DFT results

scheelite-type BaWO4 in I41/a, +2.25% shear strain between [001] and [110] by PET-MAD-S 1.6 (machine-learned potential) => E(ε) − E(0) 0.712 meV/atom, shear stress component 0.599 GPa
monoclinic Au₃Ag₂MgLi in C2 by MACE-MPA-0 (machine-learned potential) => formation enthalpy -0.27 eV atom⁻¹
monoclinic C₃H₃BrN₂O₃ in P2₁/m by DFT (LDA) (remark: doubtful: it includes the strain energy of another functional's geometry) => formation enthalpy -0.29 eV atom⁻¹
trigonal Sn₃TaSSe₇ in P3m1, +1% biaxial (0001) strain at constant perpendicular cell length by BEEF-vdW => computed energy gap 0.00 eV
orthorhombic Au₄TiMg in Cmmm by HSE12 => DOS within ~0.2 eV of E_F 0.223 states/eV per atom
cubic NiLiNa₂H₆ in Fm3̄m by DFT (LDA) => K_0 45 GPa
tetragonal GaCa₂BaO₄F in I4/mcm, (001) biaxial strain, ε = -1% by hybrid DFT (HSE06) => ε_⊥ (normal to the (001) plane) 0.499 %
C15 Co₂Ti in Fd3̄m by PBEsol+SOC => DOS within ~0.2 eV of E_F 1.400 states/eV per atom
trigonal GaIrSrO₆ in P312 by PET-OMat-S (machine-learned potential) => cell volume per atom 14.2 A^3/atom
cubic IrCo₃Ti₄As₄ in P4̄3m by hybrid DFT (HSE06) => energy at which optical absorption first reaches 10 per micrometre 2.717 eV, spectral reflectance at 589 nm 39.39 %, optical constant n at 589 nm 4.370, optical constant n at 193 nm 1.713, imaginary part of the refractive index at 193 nm 2.128
In3Ga4AlP8 in Pm, +4.5% shear strain between [100] and [010] by HSE06@PBE => computed smallest direct gap 1.707 eV
monoclinic Ga₃BN₃P in Cm by DFT (r2SCAN) => cell volume per atom 11.9 A^3/atom
orthorhombic In₂Fe₃B₂ in Cmmm, magnetic moments reversed on every other (001) plane by DFT (PBEsol) => DOS within ~0.4 eV of E_F 0.706 states/eV per atom, largest local spin magnetic moment μ_spin 2.032 Bohr magnetons, ΔE relative to the FM-initialized calculation -0.01 meV per Fe atom
monoclinic C₁₆H₁₁BrO in P2₁/c, at a pressure of 3 GPa by rVV10 (remark: doubtful: the cell isn't fully relaxed) => effective mass of electrons 4.38 m₀
trigonal Al₃B₃N₄As₂ in P3m1 by r2SCAN+rVV10 => formation enthalpy -0.60 eV atom⁻¹
Ir4MgZnHf2 in I4/mmm by hybrid DFT (HSE06) (remark: doubtful: it includes the strain energy of another functional's geometry) => formation enthalpy -0.93 eV atom⁻¹
orthorhombic IrTiSi in Pnma by BLYP => DOS within ~0.4 eV of E_F 0.669 states/eV per atom
monoclinic Ni₇CoSi₂Ge₂ in Pm, at a pressure of 5 GPa by DFT (PBEsol) => DOS within ~0.4 eV of E_F 0.457 states/eV per atom
tetragonal UAsTe in P4/nmm by DFT (r2SCAN) => magnetic moment 0.86 μ_B/atom [measured: UAsTe (I4/mmm): saturation moment per atom = 0.43 μB (magnetization)]
Na2Li2CaBi2 in R-3m by SCAN+rVV10 (remark: doubtful) => m_h* (harmonic average over directions) 0.162 m₀
TiTaCo4Ag2 in P-4m2 by TM => computed energy gap 0.00 eV
trigonal InY₃Mg₂ in P3̄m1 by PET-OMat-S (machine-learned potential) => formation enthalpy -0.28 eV atom⁻¹
monoclinic Mg₄SSe₂Te in C2 by DFT (PBEsol) => formation enthalpy -1.15 eV atom⁻¹
Ca2RuCu3O6 in C2/m, on the lattice of Ca2RuAg3O6 by DFT (PBEsol) => DOS within ~0.4 eV of E_F 0.622 states/eV per atom